Q: What does r2SCAN+D3(BJ) give for trigonal Se (+2% biaxial strain in the (0001) plane)?
A: The average electron effective mass is 0.26 m_0.

Task: estimate the GGA-PBEsol result for cubic perovskite SrSnO3.
Answer: calculated energy band gap 0.9 eV
As measured, SrSnO3 (Pnma) has an optical gap of 3.88 eV (298 K, direct allowed, undoped sample, UV-visible absorption).

Task: estimate the GGA-PBE result for NiZnSe2 in #166 (-1.6% biaxial strain in the (0001) plane).
Answer: N(E) within ~0.2 eV of E_F 0.594 states/eV per atom, average electron speed at the Fermi level 5.104 10⁵ m/s, strain energy 3.632 meV/atom and mean biaxial stress (tension positive) -2.176 GPa

Q: What does HSE give for ScNO4 in #141?
A: The calculated energy band gap is 5.4 eV.

Q: What does GGA-PBEsol give for NbMo2N3 in P-6m2?
A: The cell volume per atom is 10 A^3/atom.

Task: estimate the GGA-PBEsol result for ordered Sn0.5Ge2.5N4 in #166 (remark: doubtful: it includes the strain energy of another functional's geometry).
Answer: formation enthalpy 0.0 eV atom⁻¹

Task: estimate the optB88-vdW result for metacinnabar (HgS).
Answer: compression modulus 51 GPa
As measured, HgS (α (cinnabar), P3121) has a bulk modulus of 19.4 GPa (298 K).

Q: What does GGA-PBEsol give for elpasolite Cs2LiYCl6?
A: The average electron effective mass is 1.23 m_0.

Q: What does Tersoff (force field) give for 3C-SiC in F-43m (-1% biaxial strain in the (001) plane)?
A: The cell volume per atom is 10 A^3/atom.
As measured, unstrained SiC (F-43m) has a volume of 10.35 Å³/atom (diffraction).

Q: What does r²SCAN give for ordered ZnSe0.5Te0.5 in #6 (-2.25% biaxial strain in the (001) plane, other dimensions held)?
A: The reciprocal of the direction-averaged inverse hole effective mass is 0.262 m_0, the strain energy is 12.20 meV/atom and the mean biaxial stress (tension positive) is -3.455 GPa.

Task: estimate the SevenNet-0 (machine-learned potential) result for W2V2Ge3Si5 in Pm.
Answer: shear modulus (VRH average) 67.74 GPa and polycrystalline Young's modulus (Hill) 181.4 GPa

Task: estimate the MACE-MPA-0 (machine-learned potential) result for HfWSn2O8 in #47 (remark: without LO-TO splitting).
Answer: ω_max(Γ) 678 cm^-1

Task: estimate the r²SCAN result for IrCu3Al8 in #5.
Answer: calculated energy band gap 0.0 eV

Q: What does GGA-PBEsol give for Mo4Cr2CN5 in #156 (-3.6% biaxial strain in the (0001) plane)?
A: The cell volume per atom is 9 A^3/atom.

Task: estimate the GGA-PBE result for a sheet of SnReS4.
Answer: formation enthalpy -0.2 eV atom⁻¹

Q: What does PBE+D3 give for SiO2 in #141?
A: The formation enthalpy is -2.7 eV atom⁻¹.
Measurements on SiO2 (α) find a formation enthalpy of -3.146 eV/atom (single crystal, 298.15 K, calorimetry).